DFT results

* TcCuF6 [R-3]: PBEsol (remark: doubtful: the average over energy may be far from the value at the Fermi level itself, and can even change the other way) DOS within ~0.2 eV of EF 1.518 states/eV per atom
* TiC (titanium carbide) [P6_3/mmc], 2 GPa: WC DOS within ~0.2 eV of EF 0.258 states/eV per atom, average Fermi velocity 4.327 10⁵ m/s
* Au (gold) [P6/mmm]: HSE06 DOS within ~0.2 eV of EF 0.217 states/eV per atom, average Fermi velocity 18.10 10⁵ m/s
* VSe (vanadium monoselenide) [P6_3/mmc]: r²SCAN (remark: not the ground state) DOS within ~0.2 eV of EF 0.089 states/eV per atom, near-EF spin polarization 36.06 %, largest on-site spin moment 2.716 Bohr magnetons
* TiVMoGa4 [I-4m2]: HSE06 DOS within ~0.2 eV of EF 0.444 states/eV per atom
* Fe3GeO4 [I-42m]: HSE06 (remark: not the ground state) DOS within ~0.2 eV of EF 0.158 states/eV per atom, near-EF spin polarization -100 %, largest on-site spin moment 3.772 Bohr magnetons
* Ba2CaReO6 [I4/m]: AM05 DOS within ~0.2 eV of EF 0.434 states/eV per atom
* CrNi5 [P4/mmm]: PBEsol+SOC DOS within ~0.2 eV of EF 1.550 states/eV per atom, largest on-site spin moment 0.594 Bohr magnetons, largest orbital moment magnitude on any atom 0.043 Bohr magnetons
* Ag3Zn [Fm-3m]: HSE06 DOS within ~0.2 eV of EF 0.237 states/eV per atom, average Fermi velocity 15.79 10⁵ m/s
* ordered MnSi0.5Ge0.5 [P2_1]: HSE06 DOS within ~0.2 eV of EF 0.414 states/eV per atom, near-EF spin polarization -25.93 %, largest on-site spin moment 3.890 Bohr magnetons
* CdAu2Ga [P6_3/mmc]: HSE06 DOS within ~0.2 eV of EF 0.167 states/eV per atom
* As2Sb2Se3Te3 [Imm2]: OFR2 DOS within ~0.2 eV of EF 0.526 states/eV per atom
* L21 TaCo2Al, (110) biaxial strain, ε = +1%: vdW-DF-cx DOS within ~0.2 eV of EF 0.641 states/eV per atom, average Fermi velocity 2.462 10⁵ m/s, near-EF spin polarization -0.12 %, largest on-site spin moment 0.840 Bohr magnetons [measured: unstrained TaCo2Al (Fm-3m): ordered moment = 0.75 μB (for Co)]
* MnFe3C4 [Pmm2]: HISS DOS within ~0.2 eV of EF 0.166 states/eV per atom
* ScPt5Sb [P4/mmm], uniaxially strained by +3.6% along [100]: HISS+SOC DOS within ~0.2 eV of EF 0.098 states/eV per atom, ΔE vs. the undeformed cell 11.75 meV per atom, uniaxial stress (tension positive) 6.418 GPa
* hexagonal nickel nitride, (10-10) biaxial strain, ε = +2%: r²SCAN DOS within ~0.2 eV of EF 0.580 states/eV per atom, ΔE vs. the undeformed cell 6.906 meV per atom, mean in-plane stress (negative in compression) 5.659 GPa